Calculated properties

crystal, symmetry, system, measured, method, remark, result
LiAgCl2, P4/mmm, -, -, PET-MAD-S 1.6 (machine-learned potential), -, C44 11.15 GPa; Poisson's ratio (Hill) 0.363; longitudinal sound speed in the polycrystalline material 3.928 km s⁻¹; transverse wave speed cT in a polycrystalline solid 1.821 km s⁻¹; ΘD (elastic) 224.9 K
Zr4Ti2NbN7, R-3m, -, -, MACE-MPA-0 (machine-learned potential), -, C44 154.8 GPa; Poisson's ratio (Hill) 0.293; longitudinal sound speed in the polycrystalline material 7.918 km s⁻¹; transverse wave speed cT in a polycrystalline solid 4.282 km s⁻¹; ΘD (elastic) 634.6 K
AuAgPb2, Fm-3m, -, -, DFT-PBE, -, C44 12.00 GPa; Poisson's ratio (Hill) 0.447
wurtzite HgTe, -, same cell size and shape as CdTe, "unstrained HgTe (F-43m): Poisson's ratio 0.344 (isotropic average of measured elastic constants), longitudinal speed of sound 2.76 km/s (298 K); unstrained HgTe (zincblende, F-43m): Debye temperature 143 K (T → 0 limit, from elastic constants, ultrasonic pulse superposition)", DFT (LDA), doubtful, C44 11.48 GPa; Poisson's ratio (Hill) 0.379; longitudinal sound speed in the polycrystalline material 2.877 km s⁻¹; transverse wave speed cT in a polycrystalline solid 1.271 km s⁻¹; ΘD (elastic) 133.0 K
SrCdO2, P4/mmm, on the lattice of SrFeO2, -, CHGNet 0.3.0 (machine-learned potential), -, C44 24.83 GPa; Poisson's ratio (Hill) 0.342; longitudinal sound speed in the polycrystalline material 5.688 km s⁻¹; transverse wave speed cT in a polycrystalline solid 2.789 km s⁻¹; ΘD (elastic) 383.2 K
hexagonal close-packed Os, -, -, "C44 270 GPa (single crystal), Poisson's ratio 0.25 (hcp), longitudinal speed of sound 5750 m/s (polycrystal, 293 K), transverse speed of sound 3340 m/s (hcp), Debye temperature 500 K (compiled low-temperature limit)", PET-OMat-S (machine-learned potential), -, C44 233.6 GPa; Poisson's ratio (Hill) 0.241; longitudinal sound speed in the polycrystalline material 5.660 km s⁻¹; transverse wave speed cT in a polycrystalline solid 3.308 km s⁻¹; ΘD (elastic) 449.3 K
In3GaAs2P2, P-4m2, -, -, DFT-PBE, doubtful, C44 36.18 GPa; Poisson's ratio (Hill) 0.283; HV (empirical estimate) 3.984 GPa; longitudinal sound speed in the polycrystalline material 4.219 km s⁻¹; transverse wave speed cT in a polycrystalline solid 2.320 km s⁻¹; ΘD (elastic) 258.2 K
ZrSiSe, P4/nmm, -, -, MACE-MPA-0+D3(BJ) (machine-learned potential), -, C44 100.4 GPa; Poisson's ratio (Hill) 0.194; longitudinal sound speed in the polycrystalline material 6.529 km s⁻¹; transverse wave speed cT in a polycrystalline solid 4.022 km s⁻¹; ΘD (elastic) 505.8 K
KScTi2O6, P4/mmm, -, -, PET-OMat-S (machine-learned potential), -, C44 39.40 GPa; Poisson's ratio (Hill) 0.330; longitudinal sound speed in the polycrystalline material 8.149 km s⁻¹; transverse wave speed cT in a polycrystalline solid 4.104 km s⁻¹; ΘD (elastic) 605.7 K
Na2SnTeO6, R-3, -, -, PET-OMat-S+D3(BJ) (machine-learned potential), -, C44 58.83 GPa
fcc Rh, -, -, "C44 184 GPa (single crystal), Poisson's ratio 0.27, longitudinal speed of sound 6.194 km/s (fcc), transverse speed of sound 3.64 km/s (polycrystal), Debye temperature 480 K (fcc)", DFT-PBE, -, C44 186.2 GPa; Poisson's ratio (Hill) 0.251; longitudinal sound speed in the polycrystalline material 6.172 km s⁻¹; transverse wave speed cT in a polycrystalline solid 3.556 km s⁻¹; ΘD (elastic) 487.4 K
K2TaVO6, P4/mmm, -, -, PET-MAD-S 1.6 (machine-learned potential), -, C44 112.9 GPa; Poisson's ratio (Hill) 0.218; longitudinal sound speed in the polycrystalline material 7.961 km s⁻¹; transverse wave speed cT in a polycrystalline solid 4.779 km s⁻¹; ΘD (elastic) 689.5 K
Cd2Zn3S3Se2, R3m, -, -, MACE-MPA-0 (machine-learned potential), -, C44 16.69 GPa
SrCaCr2Bi4, P4mm, -, -, SevenNet-0 (machine-learned potential), not the ground state, C44 9.55 GPa
Sn2PbSeTe2, P3m1, -, -, DFT-PBEsol, -, C44 49.76 GPa; Poisson's ratio (Hill) 0.244; longitudinal sound speed in the polycrystalline material 3.533 km s⁻¹; transverse wave speed cT in a polycrystalline solid 2.057 km s⁻¹; ΘD (elastic) 218.6 K
CoCu2Al, R-3m, -, -, PET-OMat-S (machine-learned potential), -, C44 47.48 GPa; Poisson's ratio (Hill) 0.348; longitudinal sound speed in the polycrystalline material 5.308 km s⁻¹; transverse wave speed cT in a polycrystalline solid 2.562 km s⁻¹; ΘD (elastic) 370.5 K
SmMn2AlAs, I4mm, -, -, SevenNet-0 (machine-learned potential), -, C44 36.70 GPa; Poisson's ratio (Hill) 0.355
YBiO2Te, I4mm, -, -, MACE-MPA-0 (machine-learned potential), -, C44 16.19 GPa; Poisson's ratio (Hill) 0.324; longitudinal sound speed in the polycrystalline material 3.970 km s⁻¹; transverse wave speed cT in a polycrystalline solid 2.027 km s⁻¹; ΘD (elastic) 248.2 K
PdAl, R-3m, -, -, SevenNet-0 (machine-learned potential), -, C44 45.23 GPa; Poisson's ratio (Hill) 0.396; longitudinal sound speed in the polycrystalline material 5.341 km s⁻¹; transverse wave speed cT in a polycrystalline solid 2.213 km s⁻¹; ΘD (elastic) 300.3 K
Cu2Co2N, P4/mmm, -, -, PET-OMat-S (machine-learned potential), -, C44 64.40 GPa; Poisson's ratio (Hill) 0.333; longitudinal sound speed in the polycrystalline material 5.698 km s⁻¹; transverse wave speed cT in a polycrystalline solid 2.849 km s⁻¹; ΘD (elastic) 429.2 K
Sr3MgO4, P4/mmm, -, -, SevenNet-0 (machine-learned potential), -, C44 52.12 GPa; Poisson's ratio (Hill) 0.241; longitudinal sound speed in the polycrystalline material 5.853 km s⁻¹; transverse wave speed cT in a polycrystalline solid 3.421 km s⁻¹; ΘD (elastic) 448.1 K
WC-type ZrS, P-6m2, -, -, DFT (LDA), -, C44 150.4 GPa; Poisson's ratio (Hill) 0.247; longitudinal sound speed in the polycrystalline material 7.000 km s⁻¹; transverse wave speed cT in a polycrystalline solid 4.055 km s⁻¹; ΘD (elastic) 520.8 K
AgAl3, Pm-3m, same cell size and shape as CuAl3, -, DFT-PBEsol, -, C44 31.48 GPa; Poisson's ratio (Hill) 0.371; longitudinal sound speed in the polycrystalline material 6.152 km s⁻¹; transverse wave speed cT in a polycrystalline solid 2.787 km s⁻¹; ΘD (elastic) 380.9 K
WZ InP, -, -, -, GFN1-xTB (tight binding), -, C44 20.30 GPa